Calculated properties

## PbSSi₂ (space group Cm, #8)
rev-vdW-DF2 results
formation energy: 0.05 eV/atom

## AlLa₅O₉ (space group P3m1, #156)
AM05 results
remark: doubtful
hole mass (harmonic mean over directions): 7.321 m_e

## CoNiSi₈V₂ (space group R3m, #160), +2% biaxial strain in the (0001) plane, other dimensions held
rev-vdW-DF2 results
calculated band gap: 0.00 eV

## Cu₃Fe₃Se₄ (space group Cm, #8)
GGA-PBE results
remark: doubtful: it includes the strain energy of another functional's geometry
formation energy: 0.02 eV/atom

## NaCl-type tin telluride
r²SCAN results
volume: 32.4 Å³/atom
experimental value: volume = 31.11 Å³/atom (diffraction)

## CNTaTi (space group R3m, #160)
DFT-LDA results
density of states within about 0.2 eV of the Fermi level: 0.339 states/eV per atom
mean Fermi velocity: 6.492 10⁵ m/s

## zinc-blende indium phosphide (space group F4̄3m, #216), +3% biaxial strain in the (001) plane
GFN1-xTB (tight binding) results
remark: without LO-TO splitting
highest zone-center phonon frequency: 320 cm-1
experimental value: unstrained InP (zinc blende, F-43m): highest zone-centre phonon = 305 cm⁻¹ (single crystal, 300 K, Raman scattering)

## ClHNi₄ (space group P2/m, #10)
GGA-PBE results
formation energy: 0.19 eV/atom

## nickel monosilicide (NiSi) (space group Pmmn, #59), at 4 GPa
GGA-PBEsol results
lowest optical phonon at the zone centre (negative if imaginary): 196.8 cm⁻¹

## InN₅Sc₄ (space group R3̄m, #166), -1.6% biaxial strain in the (0001) plane
GGA-PBE results
calculated smallest direct gap: 1.296 eV

## SrAgOF (space group P4/nmm), at 4 GPa
GGA-PBE results
calculated band gap: 0.45 eV

## Sn2Si (space group Imm2)
GGA-PBE results
calculated band gap: 0.00 eV

## cementite-type PPd₃
r²SCAN results
lattice constant a: 6.004 Å
lattice constant b: 7.481 Å
lattice constant c: 5.235 Å
density: 9.893 g/cm³
mean distance to the nearest neighbour: 2.321 Å
shortest distance from Pd to its first shell of neighbours: 2.310 Å
experimental value: a = 5.971, b = 7.445, c = 5.166 Å (diffraction, on the paper's own axes), density = 10.275 g/cm³ (x-ray)

## As₄BSb₃ (space group Amm2, #38)
GGA-PBEsol results
density of states within about 0.2 eV of the Fermi level: 0.324 states/eV per atom

## MoNbSSe₃ (space group P3m1, #156), +1% uniaxial strain along [1-100]
GFN1-xTB (tight binding) results
density of states within about 0.2 eV of the Fermi level: 0.785 states/eV per atom
energy relative to the unstrained cell: 0.604 meV/atom
uniaxial stress, positive in tension: 0.959 GPa

## magnesium fluoride (MgF₂) (space group Imma, #74), started as Imma
revPBE+D3(BJ) results
energy relative to the Pa-3 structure: 183.3 meV/atom

## Al₃MnN (space group P4/mmm, #123)
SevenNet-l3i5 (machine-learned potential) results
remark: doubtful: it relaxed to a cell whose proportions differ from the given one's by over 8%
bulk modulus: 75 GPa

## Co2NiCu (space group R3m), +2.4% biaxial strain in the (10-10) plane
EAM (force field) results
energy relative to the unstrained cell: 9.676 meV/atom
mean in-plane stress, positive in tension: 5.423 GPa

## Si₁₁Sn (space group C222, #21)
WC results
density of states within about 0.4 eV of the Fermi level: 0.367 states/eV per atom

## MgO₄SnZn₂ (space group P4̄2m, #111), -0.8% uniaxial strain along [001]
HSE06@PBE results
remark: doubtful: the step to a band edge, which was taken from another method's bands, may not hold here
calculated band gap: 1.48 eV

## Cr₂F₁₀Mg (space group C2, #5)
PBE+U results
volume: 13.6 Å³/atom

## Ba₂O₆TaTi (space group P4/mmm, #123), -1% biaxial strain in the (100) plane
GGA-PBE results
lattice constant c: 8.077 Å
density: 7.475 g/cm³
mean distance to the nearest neighbour: 2.168 Å
shortest distance from Ba to its first shell of neighbours: 2.776 Å
longest distance from Ba to its first shell of neighbours: 2.953 Å
strain normal to the (100) plane: 0.621 %

## As₃P₃Pb₂Si₄, sheet
HSE06@PBE results
calculated band gap: 1.44 eV

## Sr2TiRuO6 (space group I4/m), +2.4% biaxial strain in the (001) plane
GGA-PBE results
density of states within about 0.2 eV of the Fermi level: 0.253 states/eV per atom
spin polarisation near the Fermi level: -78.28 %
largest spin moment on one atom: 1.373 μB
energy relative to the unstrained cell: 12.22 meV/atom
mean in-plane stress, positive in tension: 6.766 GPa

## GeSiO4 (space group Cmmm), -1.6% uniaxial strain along [100]
GGA-PBEsol results
lowest optical phonon at the zone centre (negative if imaginary): 176.2 cm⁻¹
mean electronic relative permittivity: 3.873

## rock-salt scandium monosulfide (space group Fm3̄m, #225), -1% biaxial strain in the (001) plane
r²SCAN results
remark: without LO-TO splitting
highest zone-center phonon frequency: 336 cm-1

## AuC₆ (space group P6/mmm, #191), at 6 GPa
GGA-PBE results
density of states within about 0.2 eV of the Fermi level: 0.156 states/eV per atom

## BST50 (BaSrTi₂O₆) (space group Cm, #8), +1% uniaxial strain along [100]
PW91 results
calculated band gap: 2.07 eV
experimental value: Ba0.5Sr0.5TiO3 (alloy, Pm-3m): optical gap = 3.05 eV (film, spin-coated at 5500 rpm on Si(100), annealed 850 C, reflectance Tauc plot)

## Ta2O5 (space group Pmm2)
PET-OMAD-S+D3(BJ) (machine-learned potential) results
volume: 12.2 Å³/atom
experimental value: Ta2O5 (Pmmm): volume = 12.73 Å³/atom (diffraction)

## CdCl₄Cu (space group I4̄, #82)
MACE-MPA-0 (machine-learned potential) results
volume: 31.3 Å³/atom

## GaIn₂ (space group Fmmm, #69), Fmmm order
LAK results
density of states within about 0.4 eV of the Fermi level: 0.400 states/eV per atom

## Li₂NbO₆Ta (space group R3, #146), R3 order with 50% unlike pairs
r2SCAN+rVV10 results
remark: doubtful: it includes the strain energy of another functional's geometry
energy relative to the R3 order with 70% unlike pairs: 134.7 meV/atom